Simulation summary

SrAu2Al2 (space group P4/nmm), (100) surface, 8.9 Å film by WC => density of states within about 0.2 eV of the Fermi level 0.478 states/eV per atom
ordered Hf0.8Zr0.2S2 (space group #164), point defect Nb(Hf) (site 1 of 2), 1 in 12 by vdW-DF-C09 (remark: doubtful: the moment doesn't fit the electron count, so bands are partly filled on this k-mesh) => net spin moment of the cell 0.625 μB, largest spin moment on one atom 0.358 μB
Cu2TiZrSi4 (space group #99) by HSE12s => density of states within about 0.4 eV of the Fermi level 0.335 states/eV per atom
L21 Co2MnGe by AM05 => density of states within about 0.4 eV of the Fermi level 0.441 states/eV per atom, spin polarisation near the Fermi level 54.14 %, largest spin moment on one atom 2.996 μB [observed: ordered moment 3.25 μB (for Mn, XMCD)]
PtAl4Ga (space group P4/mmm) by HISS => volume 17.5 Å³ per atom
UPO4Cl(001) slab (space group #63), 3.5 Å film by MS-PBEl (remark: doubtful: it includes the strain energy of another functional's geometry) => surface energy 0.52 J/m²
Ni2PtCo3(100) slab (space group #12), 11.4 Å film by GGA-PBEsol => density of states within about 0.2 eV of the Fermi level 1.175 states/eV per atom, spin polarisation near the Fermi level -68.48 %, largest spin moment on one atom 1.922 μB
CuPtSc (space group #107) by r²SCAN => energy of formation -0.78 eV per atom
VBa2N3 (space group #64) by r²SCAN => energy of formation -1.30 eV per atom
Ga3BaSi (space group #107), point defect Ba(i)×, 45-atom cell by SOGGA => density of states within about 0.4 eV of the Fermi level 0.352 states/eV per atom
Ni7Fe3Mn2 (space group #22), point defect Pt(Ni) (site 3 of 5), 4.76% Pt by GGA-PBEsol => density of states within about 0.4 eV of the Fermi level 1.153 states/eV per atom, spin polarisation near the Fermi level -14.80 %, net spin moment of the cell 54.55 μB, largest spin moment on one atom 2.939 μB
Ga3AlNAs3 (space group Pmm2) by r²SCAN => lattice constant a 3.778 Å, lattice constant b 3.840 Å, lattice constant c 10.54 Å
Sb2Te3 (space group #43) by r²SCAN (remark: doubtful: it relaxed to a cell whose proportions differ from the given one's by over 8%) => lowest optical phonon at the zone centre (negative if imaginary) -44.26 cm⁻¹
YSc2Pd3 (space group P4/mmm), (110) surface, 9.4 Å film by r2SCAN+D3(BJ) => surface energy 1.46 J/m²
AuMoZr2 (space group #123), point defect Mo(Zr)×, 32-atom cell, from the pure elements by GGA-PBEsol => defect formation energy 1.14 eV
Bi5Ba8Se (space group #82) by HSE => density of states within about 0.4 eV of the Fermi level 0.586 states/eV per atom